Simulation summary

Task: estimate the r²SCAN result for BGO (Bi4Ge3O12).
Answer: elastic constant C44 44.7 GPa and elastic constant C66 44.7 GPa
In the lab, Bi4Ge3O12 (I-43d) shows a C44 of 43.6 GPa (single crystal, 298 K).

Q: What does r²SCAN give for CaO?
A: The elastic constant C44 is 79.7 GPa and the elastic constant C66 is 79.7 GPa.
As measured, it has a C44 of 80.6 GPa (298 K, quoted from Dragoo and Spain).

Q: What does r²SCAN give for tetragonal zircon BiVO4 (I41/amd)?
A: The elastic constant C44 is 38.5 GPa and the elastic constant C66 is 10.2 GPa.

Task: estimate the r²SCAN result for AgAuTe4 (P2/c).
Answer: elastic constant C44 15.0 GPa and elastic constant C66 23.0 GPa

Q: What does r²SCAN give for Pt?
A: The elastic constant C44 is 54.5 GPa and the elastic constant C66 is 54.5 GPa.
When Pt (Fm-3m) is measured, the C44 is 76 GPa (fcc).